DFT results

At the r2SCAN+rVV10 level, K2BaGa4Si8Te24 (space group P422, no. 89) shows a magnetic moment of 0.00 μB per atom.
According to an estimate of Ce³⁺'s light (PBEsol ΔSCF and a learned potential's force constants), pyrochlore lanthanum hafnate (space group Fd-3m, no. 227) has an estimated Stokes shift of Ce³⁺ of 0.14 eV and an estimated width of each of Ce³⁺'s two emission bands at 300 K of 153 meV.
According to r²SCAN, NaLuW2O8 (sodium lutetium tungstate) (space group I-4, no. 82) has a shear modulus of 37 GPa and a Young's modulus of 97 GPa.
According to r2SCAN+rVV10, ZnAu2SnS4 (space group I-4) has a formation energy of -0.30 eV per atom.
At the r²SCAN level, NiPd3Ge3As (space group Pm, no. 6) shows a volume of 15.7 Å³ per atom.
According to r²SCAN, SrHf2Ta4N10 (space group Amm2) has a formation energy of -1.36 eV per atom.
At the r²SCAN level, HfTi2Ru3 (space group P-3m1) shows a bulk modulus of 220 GPa.
According to r2SCAN+rVV10, NaTl11Sr12Br24Cl12 (space group Cm, no. 8) (non-spin-polarized) has a volume of 32.9 Å³ per atom.
According to r²SCAN, Al4AsP3 (space group Pmn21) has a volume of 21.1 Å³ per atom.
At the r²SCAN level, NdNiIn (space group P-62m) shows a formation energy of -0.50 eV per atom.
At the r²SCAN level, Ti2Cr2C3 (space group C2/m, no. 12) shows a largest atomic moment of 1.11 μB, a magnetisation of 0.00 T, a size of the spin polarisation at Fermi level of 0.00 % and a lead of parallel spins over the best other order of -30 meV per magnetic atom.
At the r²SCAN level, Ni13Pd5In6N4 (space group P4/mmm) shows a shear modulus of 63 GPa and a Young's modulus of 169 GPa.
According to GGA-PBEsol, ZrGaAl2 (space group P4/mmm, no. 123) has a formation energy of -0.49 eV per atom.
According to r2SCAN+U, Mn2ScSbO6 (space group C2/c, no. 15) has a shear modulus of 55 GPa and a Young's modulus of 146 GPa.
At the r²SCAN level, IrCu2Zn (space group Cmcm, no. 63) shows a formation energy of -0.06 eV per atom.
At the r²SCAN level, RaGeO3 (space group R-3m, no. 166) shows a density-of-states mass of the electrons of 0.30 mₑ, a density-of-states mass of the holes of 3.25 mₑ, an electrons' least distance to the next band, among the states near their edge of 3.37 eV, an electron mass in the lightest direction of 0.27 mₑ, an electron mass in the heaviest direction of 0.41 mₑ and a distance from the electrons' edge to the other spin's of 0.00 eV.